* Ag2Li7As3 in Cc: r2SCAN average volume per atom 15.0 A^3/atom
* V5WO12 in Cmmm: r2SCAN average volume per atom 10.1 A^3/atom
* Nb2Se3S3 in P-1: r2SCAN average volume per atom 21.6 A^3/atom
* Al2GaFe5 in I4/mmm: r2SCAN average volume per atom 12.5 A^3/atom
* Cu4MoO5 in P-43m: HSE06 average volume per atom 24.0 A^3/atom
* SrCu2SiSe4 in C2: r²SCANh average volume per atom 23.4 A^3/atom
* Cu7Se4 in P-43m: r2SCAN average volume per atom 16.9 A^3/atom
* Sr3LaH9 in Pmma: r2SCAN average volume per atom 14.7 A^3/atom
* Ga6Cu6Th in Immm: PBEsol average volume per atom 14.6 A^3/atom
* SnNaN in P6_3mc: r²SCAN+rVV10 average volume per atom 17.2 A^3/atom [expt.: volume = 17.44 Å³/atom (220 K, diffraction)]
* Cu2BiSbS4 in P2_1/m: r²SCAN+D4 average volume per atom 21.1 A^3/atom
* Mn2Ti3Si3 in P6_3/mcm: r2SCAN average volume per atom 13.6 A^3/atom